Computed values

In experiments on Ho3GaS6 (Cmc21), the band gap is 3.03 eV (powder, optical absorption edge). Calculations on Ho3GaS6 [Cmc21, orthorhombic] with r²SCAN (remark: 4f levels left out) yield a theoretical direct band gap of 2.50 eV.

With r2SCAN+D4, we obtain for (HS2O7)(N2S3) [P-1, triclinic] a mean atomic volume of 14.4 Å^3/atom.

Calculations on MnHfF6 [Cmcm, orthorhombic] with r2SCAN+U yield a formation energy per atom of -3.62 eV/atom.

Calculations on Tl2Hf5Se8Br6 [P-3, trigonal] with r2SCAN+rVV10 yield a net magnetization of 0.00 Bohr magnetons per atom.

Calculations on PbCu2Br6 [P21, monoclinic] with r2SCAN+rVV10 yield a net magnetization of 0.00 Bohr magnetons per atom.

Calculations on Bi2AcO4Cl [P4/mmm, tetragonal] with r2SCAN+rVV10 yield an E_compound − E_competing phases of -14 meV atom⁻¹.

Calculations on ordered Rb0.5Na2.5As [Immm, orthorhombic] with HSEsol yield a mean atomic volume of 31.3 Å^3/atom.

Experiment gives ZrSiSe (P4/nmm) a volume of 18.30 Å³/atom (diffraction). Calculations on ZrSiSe [P4/nmm] with GGA-PBE yield a mean atomic volume of 18.9 Å^3/atom.

Calculations on EuBeSbH [P4/nmm, tetragonal] with GGA-PBE yield a density ρ of 6.53 g cm⁻³, an E_compound − E_competing phases of 71 meV atom⁻¹, a crystal binding energy relative to isolated atoms of 3.11 eV/atom and a DOS at EF of 0.22 per eV per atom.

Calculations on β-LiPb [Pm-3m] with r²SCAN yield a density ρ of 8.01 g cm⁻³, an E_compound − E_competing phases of -42 meV atom⁻¹, a crystal binding energy relative to isolated atoms of 2.52 eV/atom and a DOS at EF of 0.32 per eV per atom.

With HSE06+D3, we obtain for Cs4BiBr3 [C2/m] a mean atomic volume of 40.6 Å^3/atom.

Calculations on zirconium(IV) nitride (Zr3N4) [I4/mmm, tetragonal] with GGA-PBE yield a formation energy per atom of -1.34 eV/atom.

With an optimally tuned hybrid (PBE-based), we obtain for PaO2Cl [P63/mmc] a tuned fraction of short-range exact exchange of 43.8 % and a quadratic spread of the Wannier function used to tune the functional of 1.38 Å².

Calculations on YIr4B4 [P42/nmc, tetragonal] with r²SCAN yield a mean atomic volume of 11.9 Å^3/atom.

With r2SCAN+U, we obtain for Tl3NiF5 [Pmm2, orthorhombic] a max. atomic moment of 1.73 Bohr magnetons, a volume magnetization μ0M of 0.00 T and an energy by which FM order is favored over the best competing order of -44 meV per magnetic atom.

Calculations on Cs2BeMn2Se4 [P42/nnm, tetragonal] (element: Mn) with r2SCAN+U+V (U and V by linear response) yield a largest atomic magnetic moment from r²SCAN+U+V of 4.42 Bohr magnetons.